Simulation summary

vanadium metal in Im-3m, +2.25% uniaxial strain along [111]
functional: r²SCAN
volume per atom: 13 Å³ per atom
measured: unstrained V (Im-3m): volume = 13.78 Å³/atom (diffraction)

C4H12I4N2 in P-1, at 4 GPa
functional: r2SCAN+SOC
volume per atom: 12 Å³ per atom
measured: C4H12I4N2 (P-1) at ambient pressure: volume = 14.74 Å³/atom (295 K, diffraction)

Ru3ZrN4 in Cmmm, at 3 GPa
functional: GGA-PBEsol
volume per atom: 10 Å³ per atom

Ni2ZrSi2 in I4/mmm
functional: HSE
volume per atom: 13 Å³ per atom
measured: volume = 13.61 Å³/atom (diffraction)

MoRbTeO6 in P-31m
functional: r²SCAN
volume per atom: 17 Å³ per atom

CdHg3Zn3S7 in R3m
functional: GGA-PBEsol
volume per atom: 23 Å³ per atom

FeGe2 in P4/mmm, spins alternating (100) planes
functional: GGA-PBEsol
volume per atom: 14 Å³ per atom

Ge2Si2C in Imm2, at 4 GPa
functional: GGA-PBEsol
volume per atom: 16 Å³ per atom

dimanganese nitride in Pnnm, -1% biaxial strain in the (001) plane
functional: MS0
volume per atom: 10 Å³ per atom

VAg3Sc3Se8 in R-3m
functional: r²SCAN
volume per atom: 23 Å³ per atom

Li2SiSO6 in R3
functional: r²SCAN
volume per atom: 8 Å³ per atom

Al4NPSb2 in R3m
functional: r²SCAN
volume per atom: 22 Å³ per atom

Hf6Si2BC in C2/m
functional: GGA-PBEsol
volume per atom: 17 Å³ per atom

Mo2NbTa in Pmmm, -1% biaxial strain in the (010) plane
functional: MACE-MPA-0 (machine-learned potential)
volume per atom: 17 Å³ per atom

tetraarsenic triselenide in R-3m
functional: rev-vdW-DF2
volume per atom: 23 Å³ per atom

SnTiBa2O6 in Fm-3m
functional: GGA-PBEsol
volume per atom: 13 Å³ per atom